[r2SCAN+U] (1 -1 0) B1 Ca6 H3 Mn8 Na2 O45 Si15 surface in P1, triclinic: surface energy = 0.8 J/m2
[DFT-r2SCAN] As2 Ca8 S5 in P21/c, monoclinic: total magnetic moment per atom = 0.0 μ_B/atom
[DFT-r2SCAN] Ag2ZnSiTe4 in I-4: calculated Eg^dir = 1.08 eV
[DFT-r2SCAN] Cu4 In5 Nb1 in P4/mmm, tetragonal: modulus of rigidity (G) = 34 GPa, Young's modulus = 92 GPa
[r2SCAN, against HSE06's band edges] Al1 Ga1 Sb2 in I-42d, tetragonal, H in an interstitial position: EC − ED = 0.93 eV, defect acceptor level above the valence band edge = 0.47 eV, depth of the defect's deepest level from the nearer band edge = 0.47 eV, formation energy of H_i⁺ at the VBM = 1.44 eV
[vdW-DF-cx] Sc2NH2 in R-3m: heat of formation = -1.1 eV atom⁻¹
[r2SCAN+rVV10] antiperovskite Sr3GeO in Pnma, orthorhombic: volume = 25 Å³/atom [measured: volume = 25.73 Å³/atom (diffraction)]
[DFT-r2SCAN] C7 Re2 W5 in P-6m2, hexagonal: K0 = 412 GPa
[r2SCAN+rVV10] Rb2 Se2 Zn1 in Ibam, orthorhombic: modulus of rigidity (G) = 9 GPa, Young's modulus = 25 GPa
[DFT-r2SCAN] Ti3 W1 in P21/m, monoclinic: crystallographic density Dx = 8.09 g/cm^3, energy above the convex hull of competing phases = 69 meV per atom, cohesion energy = 5.46 eV atom⁻¹, total DOS at the Fermi energy = 1.42 per eV per atom
[DFT-r2SCAN] N7 Sc4 Ti3 in R-3, rhombohedral: volume = 10 Å³/atom
[r2SCAN+rVV10] Al2 Ba2 La8 O3 Sb2 in I4/mmm, tetragonal: K0 = 59 GPa
[DFT-r2SCAN] Co1 Zn1 in P4/mmm, tetragonal: crystallographic density Dx = 8.55 g/cm^3, total DOS at the Fermi energy = 0.35 per eV per atom
[DFT-PBEsol] (1 0 0) Ba1 P4 Pa2 surface in I-42d, tetragonal: surface energy = 1.1 J/m2
[DFT-r2SCAN] Al1 In1 P2 in Pmn21, orthorhombic: crystallographic density Dx = 3.68 g/cm^3, energy above the convex hull of competing phases = 10 meV per atom, cohesion energy = 3.74 eV atom⁻¹
[r2SCAN+rVV10] TlAlO2(OH)2 in Pc: calculated VBM–CBM gap = 1.9 eV